Computed values

BeCl2 (No. 164); CHGNet 0.3.0+D3(BJ) (machine-learned potential); energy relative to the Ibam phase 168.8 meV per atom
In4B4As3Sb5 (No. 25); PET-OMat-S (machine-learned potential); E_form 0.32 eV atom⁻¹
Mg3HgSTe3 (No. 25), +1% strain along the [100] axis, no transverse cell relaxation; PBE0+D3(BJ)-ATM; calculated bandgap 2.62 eV
Ti2Pt2SiGe (P-4m2), -1.2% uniaxial strain along [100]; HSE06; calculated lowest direct band-gap energy E_dir 1.610 eV
In2Al2P3As (No. 38); r²SCAN (remark: doubtful: it includes the strain energy of another functional's geometry); E_form -0.54 eV atom⁻¹
BAlN2 (No. 115); LDA; conduction-band effective mass 0.42 m₀
In2Ga2P3As (No. 160), uniaxial [0001] strain of -3%; r²SCAN; strain averaged over the two transverse directions 0.706 %
NbSn2S6 (P-3m1), at 6 GPa; LDA; cell volume per atom 18.5 Å³/atom
B4P2AsSb (No. 25), uniaxial [001] strain of +2%; PBEsol0; calculated bandgap 1.90 eV
GeSiN2O (No. 8), uniaxial [010] strain of +3%; MACE-MPA-0 (machine-learned potential); E_strained − E_unstrained 8.077 meV per atom; σ (uniaxial, tension positive) 6.717 GPa
ZrTaC2 (P4/mmm); rSCAN; cell volume per atom 11.9 Å³/atom
B2 AuZn (No. 221); PBE+D3(BJ); cell volume per atom 15.5 Å³/atom [observed: volume = 15.48 Å³/atom (diffraction)]
TaAlF5 (No. 71); PBE+D3(BJ); cell volume per atom 13.5 Å³/atom
GaAlP2 (No. 115); PBE; cell volume per atom 20.9 Å³/atom
TiHfCSi (No. 160); LDA (remark: doubtful: it includes the strain energy of another functional's geometry); E_form -0.77 eV atom⁻¹
LuBiAl2O6 (No. 225), at a pressure of 9 GPa; PBE0@PBE; calculated lowest direct band-gap energy E_dir 4.924 eV
NbSnS4, ultrathin sheet; PBEsol; mean NN distance 2.492 Å; out-of-plane distance between the outermost atoms 3.172 Å; unit-cell edge length a 3.459 Å; b lattice parameter 6.099 Å; mean distance d_avg of the 6 nearest atoms from the Sn site 2.644 Å
Ti2ZrO6 (No. 71); HSE06; calculated bandgap 2.98 eV
Nb; PBE; C44 19.67 GPa; isotropic Poisson ratio (VRH) 0.414; v_L (polycrystal) 4.999 km s⁻¹ [observed: C44 = 28.7 GPa (bcc, single crystal, adiabatic), Poisson's ratio = 0.397 (bcc), longitudinal speed of sound = 5068 m/s (293 K)]
Ga3ScO6 (No. 155); PBEsol; cell volume per atom 10.2 Å³/atom
Ti4CrC5 (C2/m); PBE; cell volume per atom 9.8 Å³/atom
HfSnO4 (P21/m), P21/m order with 60% unlike pairs; SevenNet-l3i5 (machine-learned potential); cell volume per atom 12.0 Å³/atom
calcite-type GaBO3, (10-10) biaxial strain, ε = +3%; PET-MAD-S 1.6 (machine-learned potential); cell volume per atom 9.0 Å³/atom [observed: unstrained GaBO3 (R-3c): volume = 8.53 Å³/atom (100 K, diffraction)]
ZnAl2O4 spinel (No. 227), (001) biaxial strain, ε = +2.4%; PBEsol (remark: doubtful); m_h* (harmonic average over directions) 1.141 m₀
AgCu2Sb (No. 166), at a pressure of 4.5 GPa; r²SCAN; cell volume per atom 15.9 Å³/atom
NbW2CN2 (Cm), +0.75% biaxial strain in the (001) plane; PBEsol; calculated bandgap 0.00 eV
HfCrN2 (No. 123); PBE; cell volume per atom 10.6 Å³/atom
Al2PAs (No. 160); PBE+SOC; calculated bandgap 1.28 eV
RhCuAl2 (No. 99), under biaxial strain of +2% in the (001) plane, other dimensions fixed; PET-MAD-S 1.6 (machine-learned potential); E_strained − E_unstrained 9.853 meV per atom; ⟨σ_∥⟩ (tension positive) 5.634 GPa
CaMn2Sb2 (No. 164); PBEsol; frequency of the lowest Γ-point optical mode (negative values denote imaginary frequencies) 62.24 1/cm
NbRh6Ge6 (No. 191); PBE; density of states within about 0.4 eV of the Fermi energy 0.470 states/eV per atom
Ta2Mo2Co11Ni (No. 38), under biaxial strain of -2.25% in the (001) plane, other dimensions fixed; PBE; magnetic moment per atom 0.06 μB/atom